Simulation summary

## A15 V3Si
PBE+D3 results
elastic tensor component C33: 266 GPa
elastic tensor component C44: 77.5 GPa
elastic tensor component C66: 77.5 GPa
experiment: C44 = 81 GPa (300 K)

## AlNb2C MAX phase [P6_3/mmc, no. 194]
r2SCANh results
elastic tensor component C33: 316 GPa
elastic tensor component C44: 150 GPa
elastic tensor component C66: 104 GPa

## BaSO4 [Pnma, no. 62]
r2SCAN+rVV10 results
elastic tensor component C33: 119 GPa
elastic tensor component C44: 8.6 GPa
elastic tensor component C66: 29.5 GPa

## Al2Y [Fd-3m, no. 227]
HSE06+D3 results
elastic tensor component C33: 210 GPa
elastic tensor component C44: 71.3 GPa
elastic tensor component C66: 71.3 GPa

## rock-salt CrN [Fm-3m, no. 225]
r2SCAN+rVV10 results
elastic tensor component C33: 627 GPa
elastic tensor component C44: 160 GPa
elastic tensor component C66: 160 GPa

## rock-salt KBr [Fm-3m, no. 225]
r2SCAN+D4 results
elastic tensor component C33: 41.0 GPa
elastic tensor component C44: 5.3 GPa
elastic tensor component C66: 5.3 GPa
experiment: C44 = 5.1 GPa (rock-salt, single crystal, 293 K)

## zinc-blende CdS
r2SCAN+rVV10 results
elastic tensor component C33: 74.3 GPa
elastic tensor component C44: 24.7 GPa
elastic tensor component C66: 24.7 GPa

## Be12Ti [I4/mmm, no. 139]
r2SCANh results
elastic tensor component C33: 339 GPa
elastic tensor component C44: 142 GPa
elastic tensor component C66: 126 GPa

## Be4Si2O9H2 [Cmc2_1, no. 36]
r2SCANh results
elastic tensor component C33: 244 GPa
elastic tensor component C44: 97.6 GPa
elastic tensor component C66: 66.0 GPa

## antifluorite Mg2Si
HSE06+D3 results
elastic tensor component C33: 137 GPa
elastic tensor component C44: 55.3 GPa
elastic tensor component C66: 55.3 GPa
experiment: C44 = 46.4 GPa (sound velocities)

## BaMgF4 [Cmc21]
HSEsol results
elastic tensor component C33: 102 GPa
elastic tensor component C44: 25.1 GPa
elastic tensor component C66: 32.9 GPa

## AlB2-type TiB2 [P6/mmm, no. 191]
revPBE results
elastic tensor component C33: 433 GPa
elastic tensor component C44: 248 GPa
elastic tensor component C66: 283 GPa
experiment: C33 = 440 GPa (single crystal), C44 = 260 GPa (single crystal, dynamic resonance), C66 = 302.7 GPa (resonant ultrasound spectroscopy)

## NaLiHSiB3O8 [P21/c]
r2SCAN0 results
elastic tensor component C33: 135 GPa
elastic tensor component C44: 34.8 GPa
elastic tensor component C66: 30.8 GPa

## ZrB12 [Fm-3m, no. 225]
DFT (LDA) results
elastic tensor component C33: 460 GPa
elastic tensor component C44: 267 GPa
elastic tensor component C66: 267 GPa
experiment: C44 = 265 GPa (low-temperature measurement)

## Lu2O3 [Ia-3]
revPBE+D3 results
elastic tensor component C33: 228 GPa
elastic tensor component C44: 75.9 GPa
elastic tensor component C66: 75.9 GPa

## RhCeAs [Pnma, no. 62]
OFR2 results
elastic tensor component C33: 224 GPa
elastic tensor component C44: 30.4 GPa
elastic tensor component C66: 39.7 GPa